Formula; Space group; System; Theory; Volume [Å³/atom]; measured
VTiMoNbO8; Cm, no. 8; -; MACE-MPA-0 (machine-learned potential); 13.5; -
Ni10Mo2Tm; Immm, no. 71; -; DFT (PBE); 12.6; -
silicon-II; -; -; PET-OMAD-S (machine-learned potential); 15.0; Si (Fd-3m): volume = 20.02 Å³/atom (298 K, diffraction)
NbTi; R-3m, no. 166; -; PET-OMat-S (machine-learned potential); 18.1; -
ordered In0.5Ga1.5O3; R3, no. 146; -; DFT (PBE); 10.8; -
Ni3Pt4Fe3Mn2; Amm2, no. 38; ε_[001] = -1.5%, uniaxial; DFT (PBE); 13.3; -
InGaN2; Cm; -1% uniaxial strain along [010]; DFT (PBEsol); 13.3; -
Ti4CN3; Pm-3m, no. 221; at 7.5 gigapascals; DFT (PBEsol); 9.2; -
HfSnS4; P-3m1; +2.4% biaxial strain in the (0001) plane; PET-OMat-S+D3(BJ) (machine-learned potential); 22.7; -
Cd2AsF; R3m, no. 160; at 2 gigapascals; DFT (PBE); 19.6; -
TiNiSi2; P4/mmm; +3% biaxial strain in the (001) plane; r2SCAN meta-GGA; 13.0; -
hcp zinc; P63/mmc, no. 194; (11-20) biaxial strain, ε = +1.5%; vdW-DF; 15.6; unstrained Zn (P63/mmc): volume = 15.21 Å³/atom (diffraction)
anatase-type tin dioxide; -; -; rigid-ion Morse (force field); 13.2; SnO2 (P42/mnm): volume = 11.91 Å³/atom (diffraction)
NiPdGeSi; Pm, no. 6; ε_[100] = -2%, uniaxial; DFT (PBEsol); 13.8; -
ordered SrHf0.5Ti0.5O3; Amm2, no. 38; ε_[010] = -3%, uniaxial; SevenNet-0 (machine-learned potential); 13.3; -
Mn2ScInO6; P-3m1, no. 164; (0001) biaxial strain, ε = -3.6%; PET-OMat-S (machine-learned potential); 11.4; -
Pt3Co3FeMn; R-3m, no. 166; -; WC; 12.9; -
scandium tantalate; I-4m2, no. 119; ε_[100] = -3%, uniaxial; PET-OMat-S (machine-learned potential); 13.4; -
rock-salt TiN; Fm-3m; -; MEAM (force field); 9.6; volume = 9.51 Å³/atom (diffraction)
BaSrZr2O6; Fm-3m; -; PW91; 14.8; -
ordered HgSe0.8Te0.2; Imm2, no. 44; -; DFT (PBEsol); 30.1; -
ordered In0.5Ga0.5As; Fdd2, no. 43; -; DFT (PBEsol); 25.3; -
YCuCs2Br6; Fm-3m, no. 225; -; r2SCAN+SOC; 33.0; -
Li4Ag3InS4; P-43m, no. 215; -; MACE-MPA-0 (machine-learned potential); 20.0; -